Computed values

Si2O(PO4)2 [C2/m] was studied in PBEsol, harmonic, where its lowest optical phonon at Γ (negative if imaginary) by PBEsol equals 61 cm⁻¹, its highest phonon at Γ without the LO shift by PBEsol equals 1252 cm⁻¹, its lowest phonon among the waves that double the cell (negative if imaginary) by PBEsol equals -16 cm⁻¹ and its top of the phonon spectrum by PBEsol equals 1271 cm⁻¹.

Within PBEsol, harmonic, perovskite MgGeO3 [Pnma] is found to have a lowest optical phonon at Γ (negative if imaginary) by PBEsol of -59 cm⁻¹, a highest phonon at Γ without the LO shift by PBEsol of 738 cm⁻¹, a lowest phonon among the waves that double the cell (negative if imaginary) by PBEsol of 73 cm⁻¹, a most imaginary phonon (negative, or 0 if there is none) by PBEsol of -59 cm⁻¹ and a top of the phonon spectrum by PBEsol of 778 cm⁻¹. As measured, MgGeO3 (R-3) has a highest zone-centre phonon of 719 cm⁻¹ (powder, 293 K, Raman spectroscopy).